Simulation summary

LDA predicts that Mg$_{2}$ScSn (No. 123) has a second-order elastic constant C$_{13}$ of 31.23 GPa, a second-order elastic constant C$_{33}$ of 114.9 GPa, a second-order elastic constant C$_{44}$ of 53.62 GPa, a VRH Poisson's ratio of 0.206, a polycrystalline longitudinal sound velocity of 5.493 km/s and a transverse sound velocity v$_{t}$ of the polycrystalline aggregate of 3.342 km/s.
r2SCAN+D3(BJ)-ATM gives stannite Cu2CdSnSe4 (I-42m) an atomic volume of 24.2 Å³ per atom. As measured, Cu2CdSnSe4 (I-42m) has a volume of 24.26 Å³/atom (diffraction).
PET-OMat-S (machine-learned potential) gives Y$_{2}$PtAg (No. 38) a G$_{Hill}$ of 24.03 GPa, a Hill Young's modulus E$_{H}$ of 65.68 GPa, a VRH Poisson's ratio of 0.367, a polycrystalline longitudinal sound velocity of 3.668 km/s, a transverse sound velocity v$_{t}$ of the polycrystalline aggregate of 1.682 km/s and a Θ$_{D}$ (elastic) of 197.0 K.
HSE predicts that FrLuSe$_{2}$ (No. 194) has a theoretical lowest direct bandgap of 2.812 eV.